We ran r²SCAN on In3Ga2P5 (indium gallium phosphide) in C2 and found that its E_form is -0.42 eV/atom.
When Zn2PbS3 (zinc lead sulfide) in P-3m1 is calculated with SCAN (remark: doubtful: it includes the strain energy of another functional's geometry), the E_form is -0.56 eV/atom.
When KAgCdS2 (potassium silver cadmium sulfide) in P2/c is calculated with MS2 (remark: doubtful: it includes the strain energy of another functional's geometry), the E_form is -0.68 eV/atom.
We ran MACE-MPA-0 (machine-learned potential) on CoNiAs (cobalt nickel arsenide) in P4/nmm (remark: without LO-TO splitting) and found that its highest Γ-point phonon frequency is 305 1/cm.
When VIr4Ni3 in I4/mmm is calculated with BLYP, the near-Fermi-level density of states (DOS, window half-width ≈ 0.2 eV) is 1.144 states/eV per atom.
When AgSe2O5 in C2/c ((001) plane strained biaxially by -3%) is calculated with optPBE-vdW, the V/N is 15.6 Å³/atom.
We ran PBEsol on MgZnSSe in P2/m (at 3 GPa) and found that its computed band gap is 0.00 eV.
We ran PBEsol on Mn2NiMoO6 in R3 (at 6 GPa) (remark: doubtful) and found that its near-Fermi-level density of states (DOS, window half-width ≈ 0.2 eV) is 0.524 states/eV per atom, its spin polarisation in the vicinity of the Fermi level is 43.64 % and its max. atomic spin moment ms is 2.980 μB.
When orthorhombic CaZrO3 in Pnma ((010) plane strained biaxially by +2.4%) is calculated with r²SCAN, the E_strained − E_unstrained is 15.34 meV per atom and the mean in-plane stress (negative in compression) is 7.918 GPa.
We ran LDA on Zr3PdNiCuAl3 in P-6 (remark: doubtful: it includes the strain energy of another functional's geometry) and found that its E_form is -0.64 eV/atom.
We ran DD-RSH-CAM on gamma-Ni2SiO4 and found that its max. atomic spin moment ms is 1.806 μB. In experiments on Ni2SiO4 (Pnma), the ordered moment is 2.08 μB (for Ni, the larger of two sites' moments, at 2 K, by neutron diffraction, on a powder).
We ran MS0 on Ge2H6O2S in Cmcm (-2.25% uniaxial strain along [010]) and found that its CBM effective mass is 0.80 m_0.
We ran LDA on GaAlSb2 in P63mc (remark: doubtful: it includes the strain energy of another functional's geometry) and found that its E_form is 0.08 eV/atom.
When AgGaS2 in P3m1 (+3% uniaxial strain along [11-20], other dimensions held) is calculated with GW (G0W0@HSE06), the computed smallest direct gap is 1.968 eV. As measured, unstrained AgGaS2 (I-42d) has a band gap of 2.76 eV (298 K).
We ran PBEsol on Sc6SnGeS4 in C2/m and found that its V/N is 18.6 Å³/atom.
We ran LDA on Pt2RuAl4 intermetallic in R3m (remark: doubtful: it includes the strain energy of another functional's geometry) and found that its E_form is -0.39 eV/atom.
When Nb4InGaC2 (niobium indium gallium carbide) in P-6m2 (-2.4% (0001) biaxial strain, out-of-plane dimension fixed) is calculated with TM, the near-Fermi-level density of states (DOS, window half-width ≈ 0.2 eV) is 0.422 states/eV per atom.
We ran optPBE-vdW on Bi3InSe6 (bismuth indium selenide) in R-3m (ordering with R-3m symmetry, 0% of pairs unlike) (remark: doubtful: the cell's symmetry or starting geometry may have kept it from a lower structure) and found that its near-Fermi-level density of states (DOS, window half-width ≈ 0.4 eV) is 0.117 states/eV per atom.
When SrYKSe3 (strontium yttrium potassium selenide) in Cmcm is calculated with r²SCAN, the average nearest-neighbour interatomic distance is 2.956 angstrom, the unit cell dimension a is 4.339 angstrom, the lattice constant c is 12.02 angstrom and the ⟨dNN⟩ (K site, 4-fold coordination) is 3.185 angstrom.
We ran HSEsol+SOC on HfPd2In in P4/mmm (-0.8% biaxial strain in the (001) plane) and found that its computed band gap is 0.00 eV. Measurements on unstrained HfPd2In (Heusler, Fm-3m) find a band gap of 0 eV (a metal, no gap).
When LaYCu2Si2 in P-3m1 is calculated with r²SCAN+SOC, the near-Fermi-level density of states (DOS, window half-width ≈ 0.2 eV) is 0.285 states/eV per atom.
We ran LDA on Mn2CrSi (manganese chromium silicide) in I4/mmm (remark: doubtful) and found that its lowest zone-center optical phonon frequency (negative if imaginary) is 86.55 1/cm.
When Rb2NaZnF6 (rubidium sodium zinc fluoride) in Fm-3m is calculated with PBEsol, the lowest zone-center optical phonon frequency (negative if imaginary) is 80.80 1/cm.
When Re3Fe7Ni2Pd2 intermetallic in P4mm is calculated with HSE06, the near-Fermi-level density of states (DOS, window half-width ≈ 0.4 eV) is 0.441 states/eV per atom, the spin polarisation in the vicinity of the Fermi level is -40.53 % and the max. atomic spin moment ms is 3.325 μB.